Computed values

According to DFT (r2SCAN), Cs2PtCl2Br2 (Pmm2) (-3% biaxial strain in the (001) plane, other dimensions held) has an E_strained − E_unstrained of 6.800 meV/atom and a mean in-plane stress σ∥ (positive = tensile) of -0.990 GPa.
At the sX-LDA level, tetragonal Zn2Ag2Sr (#139) shows a calculated energy gap of 0.00 eV.
At the LAK level, Cd2BeSSe2 (P3m1) shows a calculated energy gap of 1.89 eV.
Experimentally, unstrained AgNCO (P21/m) has a highest zone-centre phonon of 2152 cm⁻¹ (powder, FT-IR absorption). According to r2SCAN+D3(BJ), monoclinic AgNCO (#11) (-4.5% uniaxial deformation along [100]) (remark: without LO-TO splitting) has an ω_max(Γ) of 2252 1/cm.